Simulation summary

orthorhombic As1 Cr2 P1 (Pmn2_1, no. 31), (100) surface, 7.8 Å thin film by DFT (PBEsol) (remark: doubtful) -> work function 4.5 eV
TiNbC2 (R-3m), (10-10) surface, 5.4 Å film by DFT (r2SCAN) -> DOS within ~0.2 eV of E_F 0.571 states/eV per atom
cubic stannic sulfide (SnS2) (Fd-3m, no. 227) by hybrid DFT (HSE06) -> computed E_g^dir 2.136 eV; vs experiment: SnS2 (CdI2 type (C6), P-3m1): smallest direct gap = 2.88 eV (direct transition, optical absorption)
monoclinic Nb1 O8 Ta1 Y2 (C2, no. 5), bromine-on-oxygen substitution (BrO) (site 1 of 4), substitution level 1/16 by DFT-LDA (remark: doubtful: it includes the strain energy of another functional's geometry) -> substitution energy 5.9 eV
Na4AgAu3Te2Se2 (Fmm2) by DFT (PBEsol) -> ρ 7.303 g/cc, average nearest-neighbour interatomic distance 2.881 Å, cell parameter a 8.674 Å, unit-cell edge length b 8.681 Å, cell parameter along the c axis 14.54 Å, average distance d_avg from Ag to the 12 nearest atoms 3.042 Å
Al1 Ga1 P1 Sb1, film with its surfaces parallel to the (11-20) planes, thickness ≈ 8 Å, indices referred to the ordered cell, N substituted for the outermost Sb by HSE06@PBE -> computed E_g^dir 2.046 eV
GeTe, (100) film, about 12 Å thick, with Pb for the outermost Ge by DFT-LDA (remark: doubtful) -> work function 5.5 eV
monoclinic Pd1 Si2 Ti1 (P2_1/m, no. 11) by PW91 -> DOS within ~0.2 eV of E_F 0.330 states/eV per atom
calcium subnitride (Ca2N), film with its surfaces parallel to the (11-20) planes, thickness t ≈ 9 Å by DFT (r2SCAN) -> work function 2.3 eV
E-phase TiNiSi by PET-OMat-S (machine-learned potential) -> volume per atom 13 A^3/atom; vs experiment: volume = 13.19 Å³/atom (diffraction)
trigonal Ag5 Al5 Cu2 (P3m1, no. 156), lead-on-silver substitution (PbAg) (next to 6 Ag and 6 Al), 20% Pb doping by optB86b-vdW -> DOS within ~0.4 eV of E_F 0.371 states/eV per atom
orthorhombic Pt1 Si2 Ti1 (Pmn2_1, no. 31), (100) surface, 4.0 Å thin film by DFT (PBEsol) -> work function 4.7 eV